At the LAK level, fluorite-type CoSi2 (Fm-3m) (remark: without LO-TO splitting) shows a maximum zone-center phonon frequency (no LO-TO splitting) of 356 1/cm.
According to PBEsol, δ-titanium mononitride (remark: without LO-TO splitting) has a maximum zone-center phonon frequency (no LO-TO splitting) of 536 1/cm.
At the PET-MAD-S 1.6 (machine-learned potential) level, ScInN2 (P4/nmm) (remark: without LO-TO splitting) shows a maximum zone-center phonon frequency (no LO-TO splitting) of 594 1/cm.
At the rigid-ion Morse (force field) level, titanium orthosilicate (Cmmm) ((001)-plane biaxial strain: +2%, cell clamped out of plane) (remark: without LO-TO splitting) shows a maximum zone-center phonon frequency (no LO-TO splitting) of 905 1/cm.
At the PBEsol level, rock-salt yttrium monoselenide ((001)-plane biaxial strain: +1.2%) (remark: without LO-TO splitting) shows a maximum zone-center phonon frequency (no LO-TO splitting) of 218 1/cm.
When unstrained GeTe (rhombohedral, R3m) is measured, the highest zone-centre phonon is 123 cm⁻¹ (A1 mode, Raman). According to LDA, alpha-germanium monotelluride ((0001)-plane biaxial strain: +1.5%) (remark: without LO-TO splitting) has a maximum zone-center phonon frequency (no LO-TO splitting) of 110 1/cm.
According to PBE, TaHg3 (Pm-3m) (remark: without LO-TO splitting) has a maximum zone-center phonon frequency (no LO-TO splitting) of 124 1/cm.
At the SevenNet-l3i5+D3(BJ) (machine-learned potential) level, WMoS2Se2 (Pm) (remark: without LO-TO splitting) shows a maximum zone-center phonon frequency (no LO-TO splitting) of 416 1/cm.
According to PBE, LiCNS (P63mc) (remark: without LO-TO splitting) has a maximum zone-center phonon frequency (no LO-TO splitting) of 2179 1/cm.
As measured, unstrained KNiF3 (Pm-3m) has a highest zone-centre phonon of 448 cm⁻¹ (at room temperature, by infrared reflectivity). At the r2SCAN level, perovskite KNiF3 (Pm-3m) (+1.6% biaxial strain in the (001) plane) (remark: doubtful; without LO-TO splitting) shows a maximum zone-center phonon frequency (no LO-TO splitting) of 500 1/cm.
Experiment gives unstrained SrTiO3 (cubic perovskite, Pm-3m) a highest zone-centre phonon of 546 cm⁻¹ (earlier experimental reports). At the MACE-MPA-0+D3(BJ) (machine-learned potential) level, tetragonal strontium titanium oxide ((001)-plane biaxial strain: -3%) (remark: without LO-TO splitting) shows a maximum zone-center phonon frequency (no LO-TO splitting) of 868 1/cm.
As measured, unstrained KNbO3 (cubic, Pm-3m) has a highest zone-centre phonon of 815 cm⁻¹ (1180 K, LO3 mode, IR reflectance). At the LDA level, potassium niobium oxide (Pm-3m) (at the lattice parameters of AgNbO3) (remark: without LO-TO splitting) shows a maximum zone-center phonon frequency (no LO-TO splitting) of 563 1/cm.
According to PBE, In4AsSb3 (P-4m2) (under an applied pressure of 2 GPa) (remark: without LO-TO splitting) has a maximum zone-center phonon frequency (no LO-TO splitting) of 194 1/cm.
At the PBE level, yttrium monophosphide (Fm-3m) (at the lattice parameters of YAs) (remark: without LO-TO splitting) shows a maximum zone-center phonon frequency (no LO-TO splitting) of 195 1/cm.
According to PBEsol, LiPdAl2 (Fm-3m) (remark: without LO-TO splitting) has a maximum zone-center phonon frequency (no LO-TO splitting) of 434 1/cm.
According to LDA, Lu3LaB (Pm-3m) (remark: without LO-TO splitting) has a maximum zone-center phonon frequency (no LO-TO splitting) of 407 1/cm.
In experiments on BaTiO3 (Amm2), the highest zone-centre phonon is 532 cm⁻¹ (Raman scattering). At the PBEsol level, BaTiO3 (Amm2) (remark: without LO-TO splitting) shows a maximum zone-center phonon frequency (no LO-TO splitting) of 521 1/cm.
As measured, PbS (Fm-3m) has a highest zone-centre phonon of 65.04 cm⁻¹ (300 K, zone-centre TO phonon). According to LDA, galena (lead sulphide) (Fm-3m) (remark: without LO-TO splitting) has a maximum zone-center phonon frequency (no LO-TO splitting) of 41 1/cm.
At the PET-MAD-S 1.6+D3(BJ) (machine-learned potential) level, a two-dimensional structure of Sb2SeTe2 (+1% in-plane biaxial strain) (remark: without LO-TO splitting) shows a maximum zone-center phonon frequency (no LO-TO splitting) of 190 1/cm.
According to MACE-MPA-0 (machine-learned potential), TaTiC (P-3m1) (remark: without LO-TO splitting) has a maximum zone-center phonon frequency (no LO-TO splitting) of 552 1/cm.
At the PBE level, Mg3ZnO4 (Pm-3m) (remark: without LO-TO splitting) shows a maximum zone-center phonon frequency (no LO-TO splitting) of 506 1/cm.
At the bond-order (force field) level, Cd2SeTe (P3m1) (+1.6% biaxial strain in the (0001) plane) (remark: without LO-TO splitting) shows a maximum zone-center phonon frequency (no LO-TO splitting) of 210 1/cm.
According to PET-MAD-S 1.6 (machine-learned potential), TiMo (Cmmm) ([100], [010] shear strain component = +2.4%) (remark: without LO-TO splitting) has a maximum zone-center phonon frequency (no LO-TO splitting) of 235 1/cm.
In the lab, Rb2SiF6 (Fm-3m) shows a highest zone-centre phonon of 732 cm⁻¹ (powder, infrared absorption in Nujol mull). At the PBEsol level, rubidium fluosilicate (Fm-3m) (remark: without LO-TO splitting) shows a maximum zone-center phonon frequency (no LO-TO splitting) of 718 1/cm.